Simulation summary

Co₃NiTi₄ (Im-3m, no. 229); PET-OMat-S (machine-learned potential); arithmetic mean of the Voigt and Reuss shear moduli 38.38 GPa; VRH-averaged elastic modulus E 106.2 GPa; elastic stiffness constant C11 179.2 GPa; elastic stiffness constant C12 136.9 GPa; elastic stiffness constant C44 57.19 GPa; polycrystalline Poisson's ratio ν (Hill average) 0.383
AuZn₂SbO₄ (P2/m, no. 10); DFT-PBEsol (remark: doubtful: the gap is so narrow that the bands may be crossed or inverted); calculated bandgap 0.1 eV
HfSiO₄ (R-3m, no. 166), biaxially strained by -0.75% in the (0001) plane; HSE06@PBE; calculated direct gap Eg,dir 6.335 eV
H₄NiO₂BrCl (Cm, no. 8); MS2 (remark: doubtful: it includes the strain energy of another functional's geometry); formation energy -0.9 eV/atom
Ce3ZrO8 (C2/c), +3.6% biaxial strain in the (010) plane; DFT-PBEsol (remark: doubtful); conduction-band effective mass 8.82 mₑ
Cr₈Mn₁₅B₆ (Fm-3m, no. 225); DFT-PBE; formation energy -0.2 eV/atom
ordered MgSn₀.₅Ge₀.₅O₃ (R3, no. 146); rigid-ion Morse (force field); average volume per atom 11 Å^3/atom
rock-salt SnTe (Fm-3m, no. 225), biaxially strained by +2% in the (001) plane; DFT-PBEsol; average volume per atom 32 Å^3/atom [experiment: unstrained SnTe (Fm-3m): volume 31.11 Å³/atom (diffraction)]
Cr4Ti2Si5 (Ibam); DFT-PBE; net spin moment 0.0 μ_B/atom
YBiGa₂O₆ (R3, no. 146); HSE06@PBE; calculated bandgap 3.9 eV
MgF2 (P63/mmc); DFT-PBEsol; average volume per atom 13 Å^3/atom [experiment: MgF2 (P42/mnm): volume 10.73 Å³/atom (diffraction)]
VMoCl₆ (P-31m, no. 162), biaxially strained by +2% in the (10-10) plane; DFT-r2SCAN; net spin moment 0.6 μ_B/atom
molybdomenite (PbSeO₃), +1% axial strain in the [100] direction; rev-vdW-DF2; conduction-band effective mass 0.49 mₑ
BaAg₂ZrTe₄ (Cmm2, no. 35), at 1 gigapascals; HSE06@PBE; calculated direct gap Eg,dir 2.322 eV
MnPdNi₆ (P4/mmm, no. 123); vdW-DF-C09; net spin moment 0.8 μ_B/atom
WNb2VO8 (Pm), +3% uniaxial strain along [100], other dimensions held; PET-OMat-S (machine-learned potential) (remark: doubtful: it relaxed to a cell whose proportions differ from the given one's by over 8%); strain energy Es 7.586 meV per atom; uniaxial tensile stress (negative in compression) 6.530 GPa
Fe₃Pt₂Ni₃ (P4mm, no. 99); rev-vdW-DF2; average volume per atom 12 Å^3/atom
TiS₂ (P-3m1, no. 164); PBE+D3(BJ); average volume per atom 18 Å^3/atom [experiment: volume 19.14 Å³/atom (diffraction)]
BiAlO3 (I4/mcm); DFT-PBEsol; hole effective mass mh* harmonically averaged over directions 1.506 mₑ
Ga₃P₂As (P3m1, no. 156); DFT-PBE; elastic stiffness constant C33 151.5 GPa; elastic stiffness constant C44 42.23 GPa; polycrystalline Poisson's ratio ν (Hill average) 0.227; Vickers hardness (empirical model) 7.172 GPa; polycrystalline longitudinal elastic wave velocity vl 5.528 km/s; polycrystalline transverse sound velocity 3.286 km/s
PdCuIr₄ (P4/mmm, no. 123); DFT-PBE; average volume per atom 17 Å^3/atom
ZrMoN₂ (P-6m2, no. 187), at 7.5 gigapascals; DFT-PBEsol; electronic density of states near the Fermi level (within about 0.2 eV) 0.532 states/eV per atom
ordered Sn₀.₅Ge₀.₂₅Si₀.₂₅ (Pmm2, no. 25), -2.25% axial strain in the [100] direction; GFN1-xTB (tight binding); average volume per atom 27 Å^3/atom
BaSrIrO₄ (I4mm, no. 107), -1.5% axial strain in the [100] direction; DFT-PBE; electronic density of states near the Fermi level (within about 0.2 eV) 0.517 states/eV per atom; strain energy Es -0.152 meV per atom; uniaxial tensile stress (negative in compression) -0.400 GPa
ordered In₀.₅Ga₀.₅N (Cm, no. 8), -1.5% axial strain along [010] at fixed cross-section; DFT-PBEsol; strain energy Es 2.552 meV per atom; uniaxial tensile stress (negative in compression) -3.963 GPa
TaCoIr (Imma, no. 74); DFT-r2SCAN; net spin moment 0.5 μ_B/atom
LaSb₂NiO₆ (R3, no. 146), at 7.5 gigapascals; DFT-PBEsol; average volume per atom 13 Å^3/atom
SnSi4C5 (P3m1); DFT-PBEsol; elastic stiffness constant C13 61.82 GPa; elastic stiffness constant C33 487.7 GPa; elastic stiffness constant C44 123.3 GPa
ThSn (Pm-3m); PET-OMat-S (machine-learned potential); formation energy -0.4 eV/atom
CdZnSeTe (R3m), -2.4% biaxial strain in the (10-10) plane; PET-OMat-S (machine-learned potential); lowest optical-branch frequency at the BZ center (negative for an imaginary mode) 34.28 cm⁻¹
CdHg3Te4 (P-4m2), +1.5% shear strain between [100] and [001]; DFT-PBEsol; lowest optical-branch frequency at the BZ center (negative for an imaginary mode) 19.38 cm⁻¹
ordered Hf₀.₂Zr₀.₄Ti₀.₄N (I4/mmm, no. 139), biaxially strained by -2.4% in the (110) plane; DFT-PBE; average volume per atom 11 Å^3/atom